Simulation summary

Experimentally, Ge3N4 (Fd-3m) has a highest zone-centre phonon of 856 cm⁻¹ (powder, Raman spectroscopy). Within DFT-PBEsol, gamma-Ge3N4 (space group Fd-3m) (remark: without LO-TO splitting) is found to have a highest optical phonon frequency at Γ of 826 1/cm. Within PET-OMat-S (machine-learned potential), Al5InSb4As2 (space group Cm) (remark: without LO-TO splitting) is found to have a highest optical phonon frequency at Γ of 345 1/cm. Within MACE-MPA-0 (machine-learned potential), Mn8CN (space group Fm-3m) (remark: without LO-TO splitting) is found to have a highest optical phonon frequency at Γ of 667 1/cm. Within PET-MAD-S 1.6 (machine-learned potential), copper bismuth bromide (CuBiBr4) (space group R-3m) (remark: without LO-TO splitting) is found to have a highest optical phonon frequency at Γ of 214 1/cm.